Calculated properties

| formula | symmetry | system | method | result |
|---|---|---|---|---|
| (13-1)-oriented CaLa7Ta8O8N16 surface | P1, No. 1 | - | r2SCAN | surface energy 1.53 J/m^2 |
| Au9Si2O8(NO3) | P1, No. 1 | (1-12) slab | r2SCAN | surface energy 0.29 J/m^2 |
| YIrCd2 | Cmcm, No. 63 | - | r2SCAN | volumetric mass density 9.80 g/cc; energy relative to competing phases 61 meV per atom; atomization energy per atom 3.78 eV atom⁻¹; density of states at the Fermi level 0.55 per eV per atom |
| Ba5Ga6O14 | Cmc21 | pH: 7 | a Pourbaix diagram (r²SCAN, with tabulated energies of ions and oxides) | Gibbs free energy relative to the stable Pourbaix phases at 1.23 V and pH 7 0.34 eV atom⁻¹; atomic fraction lost to dissolution or gas evolution at pH 7 and 1.23 V (excluding O and H) 46 %; volume of O-bearing solid corrosion products normalized to the volume of material consumed (pH 7, 1.23 V) 0.4 |
| FeIrSb4C6O6F26 | P1 | - | r²SCAN+rVV10 | calculated electronic band gap 1.40 eV |
| Be7FeAl8Si8N24 | P1 | - | r2SCAN | atomic volume 9.2 A^3/atom |
| 4H-SnS2 | P63mc | - | r²SCAN+rVV10 | E_f(V_S) at the surface 1.76 eV |
| SnTe5 | P2/m | - | r²SCAN+rVV10 | incompressibility 39 GPa |
| YAg7Al5 | Imm2 | - | r2SCAN | magnetization M 0.00 μ_B/atom |
| MgCd3Te4 | P-43m, No. 215 | - | r²SCAN+rVV10 | magnetization M 0.00 μ_B/atom |
| V5Ge3B | P6_3/mcm, No. 193 | - | r2SCAN | modulus of elasticity in shear 127 GPa; modulus of elasticity 289 GPa |
| Heusler ScNi2Al | - | - | r2SCAN | atomic volume 13.6 A^3/atom |
| Rb3NaPb4 | Cmcm, No. 63 | - | r²SCAN+rVV10 | calculated electronic band gap 0.50 eV |
| In2GeTe | I-42d, No. 122 | - | r²SCAN+rVV10 | modulus of elasticity in shear 21 GPa; modulus of elasticity 54 GPa |
| Ba3SrO4 | Pm-3m, No. 221 | - | r2SCAN | hole polaron level above the VBM 1.07 eV; hole self-trapping energy 0.45 eV; O-site self-trapped hole (STH) level above the valence band edge 1.07 eV |
| MgB2O4 | C2/c | - | HSE06 | calculated electronic band gap 8.68 eV |